Formula  Space group  Case  expt.  Method  Remark  Result
Ca/CdS(1 ML)/InP(110)  -  -  -  Ours   (LDA)  -  n-type barrier height φ$_{Bn}$ 0.196 eV; interface separation work (W$_{sep}$) 1.29 J/m^2
Lu3InSe6  C2/m  -  -  r2SCAN+rVV10  -  mass density 7.02 g/cm^3; signed distance to the hull of all other phases (positive above) 69 meV atom⁻¹; energy of cohesion 4.93 eV per atom
NaY$_2$Ru  Fm-3m  (210) facet  -  r2SCAN+rVV10  -  work function φ 2.7 eV
Chevrel phase EuMo$_6$S$_8$  -  -  volume 18.62 Å³/atom (112 K, diffraction)  r²SCAN  -  V/N 19 Å3/atom
SrHI  P4/nmm  -  -  HSE  -  calculated lowest direct bandgap 4.06 eV
BN: monolayer hexagonal BN with 2 C and 2 O added, structure 7c6a8a  -  -  -  Ours   (PBEsol)  -  E$_{rel}$ (start = 0) -1.67 eV
KBCl$_4$  P2$_1$  -  -  r2SCAN+rVV10  -  mass density 2.12 g/cm^3; signed distance to the hull of all other phases (positive above) -49 meV atom⁻¹; energy of cohesion 3.67 eV per atom
CaSeO$_3$  R-3  -  -  r2SCAN+rVV10  -  formation energy per atom -2.0 eV per atom
Nb$_2$Sn$_5$  P-1  -  -  r2SCAN+rVV10  -  total magnetic moment per atom 0.0 μB per atom
MgZn$_3$Se$_4$ grown cation-first on Ga$_3$InAs$_4$ that is strained by +0.32%  -  -  -  Ours   (LDA)  positive if it keeps its carrier in the second material  offset between the valence band maxima 1.22 eV; ΔE$_{CB}$ 0.132 eV
Cs$_2$LiPt$_3$Ga$_4$  I4/mmm  -  -  GGA-PBE  -  formation energy per atom -0.5 eV per atom
RbPd$_2$P$_2$  I4/mmm  -  -  r²SCAN  -  V/N 23 Å3/atom
Pt$_3$AgB  P3m1  -  -  GGA-PBE  -  total magnetic moment per atom 0.0 μB per atom
BaNiGe  Pnma  (101) facet, ISPIN = 1  -  r²SCAN  -  surface formation energy 0.7 J/m^2
NaPdH  I4/mmm  -  -  r²SCAN  -  V/N 15 Å3/atom
K$_2$CoIrS$_4$  P2/m  -  -  r2SCAN+rVV10  -  total magnetic moment per atom 0.0 μB per atom